Calculated properties

LiRu2P (Cmcm, #63) by LDA (remark: doubtful: it includes the strain energy of another functional's geometry) => ΔEf -0.4 eV atom⁻¹
tetragonal pentaerythritol (C5H12O4) by LDA (remark: doubtful: it includes the strain energy of another functional's geometry) => ΔEf -0.6 eV atom⁻¹; vs measured: formation enthalpy -920.5 kJ/mol (combustion calorimetry)
K3Rb3H4F2 (C2) by BLYP+D3 => ΔEf -1.3 eV atom⁻¹
Ag3Ge (P63/mmc) by PBEsol => ΔEf 0.1 eV atom⁻¹
Si2H2Cl4 (P2_1/c, #14) by PET-OMat-S (machine-learned potential) (remark: doubtful: it includes the strain energy of another functional's geometry) => ΔEf -0.9 eV atom⁻¹
Rb2TlScCl6 (P4/mmm, #123) by PET-OMAD-S (machine-learned potential) => ΔEf -1.7 eV atom⁻¹
PbZnSTe (I-4m2) by HSE06 => ΔEf -0.3 eV atom⁻¹
SnWS3Se (R3m, #160) by r2SCAN (remark: doubtful: it includes the strain energy of another functional's geometry) => ΔEf -0.4 eV atom⁻¹
CuP2WSe6 (C2, #5) by r2SCAN (remark: doubtful: it includes the strain energy of another functional's geometry) => ΔEf -0.1 eV atom⁻¹
Pb2MgSnTe4 (R3m, #160) by PET-OMAD-S (machine-learned potential) => ΔEf -0.5 eV atom⁻¹
CaSnS3 (Cmcm, #63) by PET-MAD-S 1.6 (machine-learned potential) => ΔEf -1.2 eV atom⁻¹
Ge2Te (Cmcm) by LDA => ΔEf 0.0 eV atom⁻¹
CrRu2Ni9 (P4/mmm, #123) by PBEsol => ΔEf 0.1 eV atom⁻¹
Zn3Sn3Se5Te (C2/m) by PBEsol => ΔEf -0.3 eV atom⁻¹
C13H10N4S5 (C2, #5) by r²SCAN+D3(BJ)-ATM => ΔEf 0.1 eV atom⁻¹
SrCuNiP2 (F222, #22), ordered F222 structure by r2SCAN => ΔEf -0.7 eV atom⁻¹